rhombohedral CrF<sub>6</sub>Ni [R-3]
functional: r2SCAN+U
calculated density: 4.00 g/cm3
energy relative to the most stable decomposition products: -33 meV/atom

orthorhombic InLaMn [Imma]
functional: r²SCAN
E<sub>f</sub>: -0.4 eV atom⁻¹

NH4(HF)2F [Imm2]
functional: HSE
theoretical energy gap: 9.3 eV

tetragonal AlCu<sub>2</sub>GaS<sub>4</sub> [I-4]
functional: r²SCAN
atomic volume: 18 Å³/atom

cubic CuGaLiZn [F-43m]
functional: r²SCAN
atomic volume: 13 Å³/atom

monoclinic AgF<sub>8</sub>Mo [P2<sub>1</sub>]
functional: r2SCAN+U
site magnetic moment (max.): 0.47 μB
magnetization: 0.00 T
energy of the lowest non-ferromagnetic order relative to the ferromagnetic state: -60 meV per magnetic atom

post-perovskite F<sub>3</sub>NaZn
functional: HSE
E<sub>f</sub>: -2.6 eV atom⁻¹
experiment: F3NaZn (Pnma): formation enthalpy = -1344 kJ/mol (powder, 298 K, solution calorimetry in nitric acid)

tetragonal STi<sub>2</sub> [P4/nmm]
functional: GGA-PBE
total magnetic moment per atom: 0.0 μ_B/atom

orthorhombic B<sub>4</sub>Ca<sub>2</sub>Ni<sub>3</sub>Os<sub>3</sub> [Imm2]
functional: GGA-PBE
calculated density: 9.63 g/cm3
energy relative to the most stable decomposition products: 92 meV/atom
E<sub>coh</sub>: 5.92 eV atom⁻¹
electronic density of states at the Fermi level N(E<sub>F</sub>): 0.26 per eV per atom

Pb4SbF11 [I4]
functional: r²SCAN
atomic volume: 17 Å³/atom

tetragonal CdSe<sub>4</sub>SnTl<sub>2</sub> [I-42m]
functional: r2SCAN+rVV10, from the elastic constants
compressional wave speed in the polycrystal: 2.69 km/s
v<sub>t</sub> (polycrystal): 1.46 km/s
Debye temperature θ<sub>D</sub> calculated from elastic constants: 158 K

monoclinic Cl<sub>2</sub>OSe [P2<sub>1</sub>]
functional: r2SCAN+D4
E<sub>f</sub>: -0.6 eV atom⁻¹

BiTh3Se4Cl [Pm]
functional: HSEsol
atomic volume: 26 Å³/atom

orthorhombic CsO<sub>8</sub>W<sub>2</sub>Y [Pccm]
functional: HSE
atomic volume: 17 Å³/atom

tetragonal O<sub>6</sub>Sr<sub>2</sub>TiV [P4/mmm]
functional: r2SCAN+U
theoretical energy gap: 0.0 eV

tetragonal MnSe [P4/nmm]
functional: HSE
theoretical smallest valence-to-conduction band separation at the same k-point: 3.41 eV
calculated density: 4.07 g/cm3
experiment: MnSe (F-43m): band gap = 3.4 eV (film); MnSe (Fm-3m): density = 5.45 g/cm³